Sc5FeZn4 [P4/mmm], Cd substituting for Zn (next to 8 Sc and 6 Zn), 1 in 16
functional: OFR2
average DOS within approximately ±0.4 eV of the Fermi level: 0.763 states/eV per atom

hexagonal AsClTe [P6₃mc], two-dimensional crystal, thickness 1 layer
functional: HISS
calculated smallest direct gap: 2.978 eV
harmonic average of the effective mass of holes over crystal directions: 0.801 m₀

rhombohedral IGZO [R3m], Ir_In, on 1 of 7 sublattice sites
functional: vdW-DF3-opt1
calculated largest energy gap near the Fermi level: 1.180 eV
calculated E_gap (HOMO-LUMO): 0.062 eV
experiment: undoped InGaZnO4 (R-3m): band gap 3.27 eV (powder, optical gap)

trigonal BaIrO₆Sc(11-20) surface [P312], 10.6 Å thick film
functional: PBEsol
surface energy per unit area: 0.68 J/m2

Pd2BiTe3 [P-3m1], Se substituting for Te, 1 in 18
functional: AM05
average DOS within approximately ±0.4 eV of the Fermi level: 0.495 states/eV per atom

hexagonal Co₃Ir₂Y [P6/mmm]
functional: MACE-MPA-0 (machine-learned potential)
E_form: -0.20 eV/atom

trigonal Au₂CoIn₂ [P3m1], Ga_Au (11-fold site), on 1 of 12 sublattice sites
functional: r2SCAN
remark: doubtful
average DOS within approximately ±0.4 eV of the Fermi level: 0.419 states/eV per atom
spin polarization near the Fermi level: -40.01 %
net spin magnetic moment per cell: 9.424 μ_B

cubic Ag₅Y [F-43m], In_Ag (6-fold site), on 1 of 20 sublattice sites
functional: MS1
remark: doubtful: it includes the strain energy of another functional's geometry
substitutional energy: -0.42 eV

trigonal Au₂Ga₂Zn(0001) surface [P-3m1], 15.8 Å thick film
functional: r2SCAN
remark: doubtful: the k-mesh, or the interpolation on it, may be too coarse
E_vac − E_F: 4.61 eV

rhombohedral Au₄LaMgZn₂(10-10) surface [R-3m], 5.1 Å thick film
functional: r2SCAN
E_vac − E_F: 3.71 eV

rhombohedral Au₃Sr(11-20) surface [R-3m], 7.0 Å thick film
functional: PBEsol
average DOS within approximately ±0.2 eV of the Fermi level: 0.287 states/eV per atom

RuIr [Pmma], (001) surface, 9.4 Å film
functional: r2SCAN
average DOS within approximately ±0.2 eV of the Fermi level: 1.464 states/eV per atom

cubic NNi₈ [Fm-3m]
functional: PBEsol
calculated band-gap energy: 0.00 eV

monoclinic InN₆Sc₂Y₃ [C2/m]
functional: PBEsol
bulk modulus B_0: 180 GPa

tetragonal CoMoRuTi₃ [P4mm], vanadium at the Mo position, on 1 of 4 sublattice sites
functional: HSE06
substitutional energy: 0.15 eV

rhombohedral Be₆NiZn(11-20) surface [R-3m], 3.7 Å thick film
functional: HSE06
average DOS within approximately ±0.2 eV of the Fermi level: 0.291 states/eV per atom

orthorhombic Ge₆Ta₂Ti [C222]
functional: r2SCAN
volume: 15.9 Å³ per atom

cubic Mo₃Ti(110) surface [Fm-3m], 6.6 Å thick film
functional: r2SCAN+SOC
surface energy per unit area: 2.82 J/m2

monoclinic cuprous chromite [C2/m]
functional: PBEsol
unit-cell edge length a: 4.930 angstrom
lattice constant b: 2.958 angstrom
unit-cell edge length c: 5.962 angstrom

trigonal Ag₂Mg₃Rh [P-3m1], neutral Mg_Rh, 48-atom supercell, elemental reference states
functional: TM
remark: doubtful: it includes the strain energy of another functional's geometry
E_form: 1.07 eV

monoclinic Au₃Cu₄Rh(100) surface [C2/m], 4.0 Å thick film
functional: HSE06
average DOS within approximately ±0.2 eV of the Fermi level: 0.306 states/eV per atom

monoclinic Ba₃SSe₂ [C2/c], Sb_S, on 1 of 6 sublattice sites
functional: PBEsol
net spin magnetic moment per cell: 1 μ_B

vacancy-ordered double perovskite rubidium hexachlorozirconate
functional: HSE06
calculated largest energy gap near the Fermi level: 4.881 eV
calculated E_gap (HOMO-LUMO): 4.881 eV

Sr2RuGa3 [P63/mmc], (10-10) surface, 9.9 Å film
functional: PET-OMAD-S (machine-learned potential)
surface energy per unit area: 0.60 J/m2